As measured, unstrained Y2O3 (Ia-3) has a volume of 14.91 Å³/atom (diffraction). At the PBE level, C-type Y2O3 (under biaxial strain of -1.5% in the (001) plane) shows a volume of 14.9 Å³ per atom.

At the LDA level, Co3PdSi4 (#146) (in the unit cell of Co3NiSi4) shows a density of states within about 0.2 eV of the Fermi level of 0.393 states/eV per atom.

At the GFN1-xTB (tight binding) level, NbWSSe3 (#156) (under biaxial strain of +2% in the (0001) plane) (remark: doubtful: it relaxed to a cell whose proportions differ from the given one's by over 8%) shows a density of states within about 0.2 eV of the Fermi level of 0.820 states/eV per atom, an energy relative to the unstrained cell of 7.411 meV/atom and a mean in-plane stress, positive in tension of 3.084 GPa.

At the PBEsol level, Ni4AgCuSn2 (#166) (+0.75% strain applied along the [0001] axis) shows a density of states within about 0.2 eV of the Fermi level of 0.523 states/eV per atom, an energy relative to the unstrained cell of 0.420 meV/atom and a uniaxial stress, positive in tension of 1.499 GPa.

At the LDA level, CrAlCl6 (#146) shows a volume of 20.0 Å³ per atom.

According to r2SCAN+D3(BJ), NbTiReWS8 (#25) has a volume of 18.3 Å³ per atom.

According to r2SCAN, cubic antiperovskite Ba3NAs (+1% strain applied along the [111] axis) has an energy relative to the unstrained cell of 0.551 meV/atom and a uniaxial stress, positive in tension of 0.620 GPa.

At the MACE-MPA-0 (machine-learned potential) level, MgZnO2 (R-3m) (+0.5% uniaxial strain along [11-20]) (remark: without LO-TO splitting) shows a top optical phonon of 542 cm⁻¹.

At the MACE-MPA-0 (machine-learned potential) level, Ni3Cu3Sn2 (#166) (at a pressure of 16 GPa) shows a volume of 12.4 Å³ per atom.

At the PBE+U level, CaMn2Si2O8 (P1) shows a volume of 13.0 Å³ per atom.

According to GLLB-SC, ordered Ge1.5Si1.5N4 (#159) (under biaxial strain of +2% in the (0001) plane) has a mean electron mass of 0.36 electron masses.

At the PBEsol level, K2NiO2 (#139) (under biaxial strain of -2.4% in the (001) plane) shows a lowest optical phonon at the zone centre (negative if imaginary) of 90.87 cm⁻¹.